Computed values

alpha-germanium telluride (R3m), under biaxial strain of +1.5% in the (0001) plane
functional: WC
average volume per atom: 27.5 Å³/atom
experiment: unstrained GeTe (Fm-3m): volume = 27.16 Å³/atom (diffraction)

tetragonal LuBiAl2O6 (P4/mmm)
functional: DFT-PBEsol
ΔE_f: -2.68 eV atom⁻¹

cubic Cs2AgScF6 (Fm-3m)
functional: MACE-MPA-0 (machine-learned potential)
G_H: 5.39 GPa
Hill-averaged Young's modulus: 15.29 GPa
second-order elastic constant C11: 33.92 GPa
second-order elastic constant C12: 30.22 GPa
second-order elastic constant C44: 10.60 GPa
ν_VRH: 0.419

molybdenum diselenide (MoSe2), sheet, uniaxial ΔL/L_0 = +2.4% along the in-plane direction orthogonal to a shortest lattice vector
functional: TPSS
strain energy: 5.802 meV atom⁻¹
uniaxial stress as force per unit width (positive for tension): 2.452 N/m

hexagonal tungsten mononitride (P-6m2)
functional: MACE-MPA-0 (machine-learned potential)
bulk modulus K: 501 GPa
experiment: bulk modulus = 342 GPa (powder, hydrostatic volume compression)

InGe2SbS5, sheet
functional: DFT-r2SCAN
reciprocal of the direction-averaged inverse hole effective mass: 0.680 m0

CuZnS2 (P3m1)
functional: DFT-PBE
bulk modulus K: 70 GPa

ReSTe (R3m), at 6 GPa
functional: r2SCAN+rVV10
average DOS within approximately ±0.2 eV of the Fermi level: 0.643 states/eV per atom
average band velocity magnitude at E_F: 3.816 10⁵ m/s

Li2GaAlO4 (C2/m), +1% biaxial strain in the (001) plane
functional: SevenNet-l3i5 (machine-learned potential)
strain energy: 1.287 meV atom⁻¹
average in-plane normal stress (+ tensile, − compressive): 2.305 GPa

tetragonal ordered BaZr0.5Ti0.5O3 (P4/mmm)
functional: DFT-PBE
theoretical density: 5.986 g/cm3
average distance from each atom to its closest neighbor: 2.206 angstrom
lattice parameter a: 5.830 angstrom
unit-cell parameter c: 4.160 angstrom
average distance from the Ba site to the atoms in its nearest-neighbour shell: 2.917 angstrom

TiTaN2 (P4/mmm)
functional: DFT-PBE
average DOS within approximately ±0.2 eV of the Fermi level: 0.465 states/eV per atom
average band velocity magnitude at E_F: 7.801 10⁵ m/s

trigonal ordered Mg0.125Zn0.875S0.75Se0.25 (P3m1), under biaxial strain of -1.5% in the (0001) plane
functional: DFT-HSE06
computed smallest valence-to-conduction band gap at the same k-point: 2.743 eV